Simulation summary

rhombohedral BaSbO₃ (R3̄) ((112̄0) in-plane biaxial strain of -2.25%) was studied in GW (G0W0@r²SCAN), where its calculated Eg^dir equals 2.912 eV. In experiments on unstrained BaSbO3 (breathing-distorted cubic perovskite, Fm-3m), the smallest direct gap is 2.54 eV (powder, 300 K, diffuse reflectance spectroscopy). trigonal KNaZn₂As₂ (P3̄m1) (constrained to the KNaZn₂P₂ lattice) was studied in PBE0-1/3, where its calculated Eg^dir equals 2.709 eV. Within N12, trigonal HfW₂O₈ (P3̄m1) is found to have a calculated Eg^dir of 3.813 eV. cubic Rb₃InH₆ (Fm3̄m) was studied in DFT-HSE06, where its calculated Eg^dir equals 3.280 eV.